DFT results

Q: What does DFT-PBE give for monoclinic NaSc₂AuO₄ [C2/m, #12]?
A: The computed smallest direct gap is 2.780 eV.

Q: What does PBE0 give for tetragonal Hf₂SnSiO₈ [I4̄m2, #119] (+3% (001) biaxial strain, out-of-plane dimension fixed)?
A: The computed smallest direct gap is 5.868 eV.

Task: estimate the HSE06@PBE result for andalusite (Al₂SiO₅) (+4.5% [001] uniaxial strain).
Answer: computed smallest direct gap 6.524 eV
In the lab, unstrained Al2SiO5 (andalusite, Pnnm) shows a band gap of 9.2 eV (300 K, normal-incidence specular reflectance).

Task: estimate the DFT-HSE06 result for Ga4P2AsSb [Amm2] (+3% uniaxial strain along [100]).
Answer: computed smallest direct gap 0.928 eV

Task: estimate the DFT-PBE result for a 2D sheet of GeSSe (uniaxially strained in-plane by +2.4%, normal to a shortest lattice vector, remaining dimensions unchanged) (remark: doubtful: the gap is so narrow that the bands may be crossed or inverted).
Answer: computed smallest direct gap 0.708 eV

Q: What does DFT-HSE06 give for cubic ReSTe [F4̄3m, #216]?
A: The computed smallest direct gap is 1.145 eV.

Q: What does PBEsol0 give for 3R-GaSe (+1.5% equibiaxial strain in (0001))?
A: The computed smallest direct gap is 1.597 eV.
In the lab, unstrained GaSe (R3m) shows a band gap of 2.0 eV.

Task: estimate the HSE06@PBE result for trigonal InAl₃B₂N₆ [P3m1, #156] (cell parameters taken from GaAl₃B₂N₆).
Answer: computed smallest direct gap 2.336 eV